Compound & Symmetry & System & Method & Result & expt. \\
\hline
tetragonal ZrCo$_{3}$Al$_{2}$ intermetallic & P4/mmm & - & DFT-r2SCAN & length of lattice vector a 2.862 Å; unit-cell parameter c 9.336 Å; calculated density 6.989 g/cc; average distance from each atom to its closest neighbor 2.507 Å & - \\
CdI2-type SiS$_{2}$ & P-3m1 & -0.5% [11-20] uniaxial strain & HSE06+D3 & length of lattice vector a 3.256 Å; unit-cell parameter c 5.971 Å; calculated density 2.802 g/cc; average distance from each atom to its closest neighbor 2.283 Å; shortest S–neighbor distance in the first coordination shell 2.283 Å; largest S–ligand distance in the first coordination shell 2.291 Å & unstrained SiS2 (orthorhombic, Ibam): density 2.04 g/cm³ \\
cubic Sc$_{3}$ZnO (scandium zinc oxide) & Pm-3m & - & DFT-r2SCAN & length of lattice vector a 4.346 Å; calculated density 4.375 g/cc; average distance from each atom to its closest neighbor 2.353 Å & - \\
orthorhombic Ba$_{2}$WO$_{5}$ (barium tungsten oxide) & Pnma & +3.6% [100] uniaxial strain & DFT-r2SCAN & length of lattice vector a 7.689 Å; unit-cell edge length b 5.721 Å; unit-cell parameter c 11.38 Å; calculated density 7.148 g/cc; average distance from each atom to its closest neighbor 2.095 Å; shortest W–neighbor distance in the first coordination shell 1.829 Å & Ba2WO5 (Pnma): a = 7.383, b = 5.714, c = 11.47 Å (single crystal, single-crystal X-ray diffraction, on the paper's own axes) \\